* hafnium titanium niobium nitride HfTiNbN3 (I4mm): MACE-MPA-0 (machine-learned potential) (remark: without LO-TO splitting) highest phonon wavenumber at q = 0 (without LO–TO splitting) 564 cm^-1
* FeMoSi2 (P21): MACE-MPA-0 (machine-learned potential) (remark: without LO-TO splitting) highest phonon wavenumber at q = 0 (without LO–TO splitting) 398 cm^-1
* BiSbSe2Te (R3m): PET-OMAD-S+D3(BJ) (machine-learned potential) (remark: without LO-TO splitting) highest phonon wavenumber at q = 0 (without LO–TO splitting) 183 cm^-1 [expt.: highest zone-centre phonon 186.6 cm⁻¹ (5 K, polarised Raman scattering)]
* Ta-V compound TaV4 (C2/m): PET-OMAD-S (machine-learned potential) (remark: without LO-TO splitting) highest phonon wavenumber at q = 0 (without LO–TO splitting) 234 cm^-1
* Sn2GeSeTe2 (P3m1): PET-MAD-S 1.6 (machine-learned potential) (remark: without LO-TO splitting) highest phonon wavenumber at q = 0 (without LO–TO splitting) 163 cm^-1
* lithium barium phosphide Li4BaP2 (I41/amd): PBEsol (remark: without LO-TO splitting) highest phonon wavenumber at q = 0 (without LO–TO splitting) 599 cm^-1
* TaSiC2 (P63mc): MACE-MPA-0 (machine-learned potential) (remark: without LO-TO splitting) highest phonon wavenumber at q = 0 (without LO–TO splitting) 621 cm^-1
* Sc-Ta-Pd-Sn compound ScTaPd2Sn2 (R3m): PBE (remark: without LO-TO splitting) highest phonon wavenumber at q = 0 (without LO–TO splitting) 219 cm^-1
* GeSb2Se4 (R3m): LDA (remark: without LO-TO splitting) highest phonon wavenumber at q = 0 (without LO–TO splitting) 215 cm^-1
* Bi2Sb2SeTe5 (C2/m): PET-MAD-S 1.6+D3(BJ) (machine-learned potential) (remark: without LO-TO splitting) highest phonon wavenumber at q = 0 (without LO–TO splitting) 171 cm^-1
* CdHgAsI (R3m): MACE-MPA-0 (machine-learned potential) (remark: without LO-TO splitting) highest phonon wavenumber at q = 0 (without LO–TO splitting) 196 cm^-1
* Co-Ag-Cu compound Co2AgCu4 (C2/m): EAM (force field) (remark: without LO-TO splitting) highest phonon wavenumber at q = 0 (without LO–TO splitting) 256 cm^-1